First-principles data

We ran r2SCAN+rVV10 on Ag2InAlTe2Se2 (space group C2, No. 5) and found that its atomic volume is 29 Å3/atom.
We ran DFT (r2SCAN) on scheelite-type strontium molybdate and found that its calculated minimum direct energy gap is 4.16 eV.
When Cu18Sc17VO36 (space group P-3m1, No. 164) is calculated with r2SCANh, the calculated band gap E_g is 2.2 eV.
We ran r2SCAN+U+rVV10 on Mg4VO5 (space group I4/m, No. 87) and found that its density is 4.02 g/cm^3 and its decomposition energy ΔE_d (compound minus competing phases) is 11 meV per atom.
We ran hybrid DFT (HSE06) on NaY(SeO4)2 (space group I-4, No. 82) and found that its calculated minimum direct energy gap is 5.78 eV.
When U8Al23 (space group P4/mmm, No. 123) (no spin) is calculated with DFT (r2SCAN), the E_form is 0.0 eV atom⁻¹.
When AgMg2GaTe4 (space group I-42m, No. 121) is calculated with hybrid DFT (HSE06), the calculated minimum direct energy gap is 2.15 eV, the calculated electronic band gap E_g with SOC included is 1.91 eV, the density is 4.73 g/cm^3 and the decomposition energy ΔE_d (compound minus competing phases) is 10 meV per atom.
We ran r2SCAN+rVV10 on Rb4SnCl6 (space group R-3c, No. 167) and found that its magnetic moment is 0.0 μB/atom.
When Cs6PdSn2 (space group R-3m, No. 166) is calculated with DFT (r2SCAN), the atomic volume is 49 Å3/atom.
We ran r2SCAN+rVV10 on Cu2ZnGeTeS3 (space group P1, No. 1) and found that its E_form is -0.4 eV atom⁻¹.
When a (100)-oriented surface of Ba3GeO4 (space group Pmn21, No. 31) is calculated with DFT (r2SCAN), the E_surf is 0.3 J/m².
When a neutral Sc vacancy in CaSc5Pd6 (space group P4/mmm) is calculated with DFT (r2SCAN), the change in total supercell magnetisation on introducing a vacancy is 0.00 Bohr magnetons.
When Zn16O15S (space group Cm) is calculated with B3LYP, the E_form is -1.6 eV atom⁻¹.
We ran DFT (r2SCAN) on Zn2InGaO5 (space group P63/mmc, No. 194) and found that its ionisation energy of a hydrogen-like donor is 35.1 meV, its hydrogenic donor radius is 19.8 angstrom and its static dielectric constant for point-charge screening is 10.3.
We ran DFT (r2SCAN) on HoNi4In6 (space group I-42m, No. 121) (remark: 4f moments left out) and found that its magnetic moment is 0.0 μB/atom.
We ran DFT (r2SCAN) on Sr6CaHf(BO3)6 (space group R-3, No. 148) and found that its atomic volume is 13 Å3/atom.
We ran r2SCAN+rVV10 on a (10-10)-oriented surface of wurtzite cadmium(II) sulfide and found that its electron affinity χ from a semilocal functional is 4.69 eV and its VBM depth below vacuum (semi-local functional) is 6.34 eV. As measured, CdS (P63mc) has an electron affinity of 4.8 eV (single crystal, photoemission) and an ionisation energy of 7.26 eV (photoemission).
When a (100)-oriented surface of Ca2Mn3O8 (space group C2/m, No. 12) is calculated with DFT (r2SCAN), the E_surf is 1.1 J/m².
We ran r2SCAN (on a learned potential's structures, which DFT didn't relax again where its forces were small, with any size correction from that potential's own relaxations) on La3GaO6 (space group Cmc21, No. 36) (ion: Li, by: interstitial, directions: 1) and found that its interstitial Li migration barrier along the lowest-energy path is 0.168 eV.
When the (103) surface of CdSnSb2 (space group I-42d) is calculated with r2SCAN+rVV10, the E_surf is 0.6 J/m².
When Ru2MnGe (space group Fm-3m, No. 225) is calculated with DFT (r2SCAN), the magnetic moment is 0.0 μB/atom.
We ran r2SCAN+rVV10, against HSE06's band edges on a bismuth substitutional on selenium in CdZn2Se3 (space group Cc, No. 9) and found that its depth of the donor charge transition level from the CBM is 1.39 eV, its E_A − E_V is 1.20 eV and its ionisation energy of the defect's deepest level with respect to the closer band edge is 0.87 eV.
We ran DFT (r2SCAN) on hydrogen at an interstitial site in ZrPd7As2 (space group I4/mmm, No. 139) and found that its single-atom hydrogen binding energy in the host is -0.46 eV, its excess volume of the cell with one added H atom over the pristine cell is 3.3 Å3 and its total magnetic moment of the cell with one extra H atom relative to the pristine cell is 0.00 Bohr magnetons.
When Rb2Ti4O9 (space group C2/m) is calculated with hybrid DFT (HSE06), the calculated band gap E_g is 4.8 eV.
When BaMn(PO4)F2 (space group P21/c, No. 14) is calculated with r2SCAN+U, the atomic volume is 13 Å3/atom.
We ran DFT (r2SCAN) on interstitial Ne in Ta11V4 (space group P42/mnm) (remark: with a doubt in its output) and found that its single-atom neon binding energy in the host is -6.59 eV.
When Mg6TiO8 (space group Fm-3m) is calculated with DFT (r2SCAN), the ε_STH − ε_VBM is 1.94 eV and the hole self-trapping energy is 0.579 eV.
We ran hybrid DFT (HSE06) on a neutral oxygen monovacancy in alpha-sodium molybdate (O-rich) and found that its defect formation energy is 4.9 eV.
We ran DFT (r2SCAN) on FeIr3 (space group Pm-3m, No. 221) and found that its average formation energy E_f for a vacancy set is 1.92 eV.
When Nb18CrGa11 (space group C2, No. 5) is calculated with DFT (r2SCAN), the atomic volume is 17 Å3/atom.
We ran DFT (r2SCAN) on Tm2Mn2Co15 (space group R-3m, No. 166) (remark: 4f moments left out) and found that its magnetic moment is 1.6 μB/atom.
When Zr5Rh3 (space group P63/mcm, No. 193) is calculated with DFT (r2SCAN), the bulk elastic modulus is 150 GPa.